Ce3InO (Pm-3m): calculated and measured properties

Lattice constant a
- calculated, PBEsol: 4.811 Å
- expt.: 4.997 Å (X-ray powder diffraction)